Simulation summary

Crystal  Symmetry  System  Theory  Remark  Result  experimental value
Sc2InN3 (10-10) surface  #164  11.1-Å-thick slab  r2SCAN  -  ionization energy 3.73 eV  -
iridium oxide  -  (100) surface slab, ~9 Å thick  r2SCAN+SOC  -  electronic DOS in a window of about ±0.2 eV centered on the Fermi energy 0.605 states/eV per atom  -
CaSO4  Pmn21  neutral Ca vacancy, 24-atom cell  PBEsol  -  average outward displacement of the defect's nearest neighbors 0.016 angstrom; maximum displacement of a host atom from its unrelaxed position 0.435 angstrom  -
NdNi2Si2  #139  -  PET-OMat-S (machine-learned potential)  -  V/N 15.8 Å³/atom  volume = 15.58 Å³/atom (diffraction)
SnGe4C (11-20) surface  #156  5.8-Å-thick slab  PW91  -  electronic DOS in a window of about ±0.2 eV centered on the Fermi energy 0.214 states/eV per atom  -
Ga4Al2P3As3  #156  -  LDA  -  theoretical maximum bandgap in the neighbourhood of the Fermi energy 0.803 eV; theoretical energy separation between the highest filled and lowest empty states 0.803 eV  -
rock-salt hafnium nitride  -  neutral N interstitial, supercell of 32 atoms  PBEsol  -  maximum displacement of a host atom from its unrelaxed position 0.311 angstrom  -
dhcp Co  P63/mmc  -  PBE  -  electronic DOS in a window of about ±0.4 eV centered on the Fermi energy 1.034 states/eV per atom; electron spin polarization in an energy window around E_F -63.96 %; highest spin magnetic moment among all atomic sites 1.653 μ_B  Co (phase not stated): ordered moment = 1.71 μB (for Co, net of 3d and 4s parts, neutron diffraction)
TiTaSi4 (010) surface  #38  7.1-Å-thick slab  r2SCAN+SOC  doubtful: it includes the strain energy of another functional's geometry  γ_surf 1.86 J/m^2  -
TaNbVN3  #38  -  r2SCAN  -  E_form -1.32 eV/atom  -
ordered Zn0.5Cd0.5O (110) surface  #123  9.2-Å-thick slab  r2SCAN  -  ionization energy 4.68 eV  -
TaIrCo2  #123  Ag substituting for Ir, on 1 of 8 sublattice sites  PBE  -  electronic DOS in a window of about ±0.4 eV centered on the Fermi energy 0.865 states/eV per atom  -
Ti3CN2  #164  Zr substituting for Ti (next to 6 N), on 1 of 12 sublattice sites  PET-MAD-S 1.6 (machine-learned potential)  -  substitution energy 0.40 eV  -
lead selenide  -  (001) surface slab, thickness ≈ 9 Å, Ge substituted for the outermost Pb  HSE06@PBE  -  theoretical E_gap 1.09 eV  -
Cu2WS2Se2  Fmm2  -  LDA  -  hole effective mass m_h* harmonically averaged over directions 0.662 mₑ  -
B2 CoTi (110) surface  #221  8.4-Å-thick slab  PBE  doubtful  electronic DOS in a window of about ±0.2 eV centered on the Fermi energy 0.805 states/eV per atom; highest spin magnetic moment among all atomic sites 0.696 μ_B  -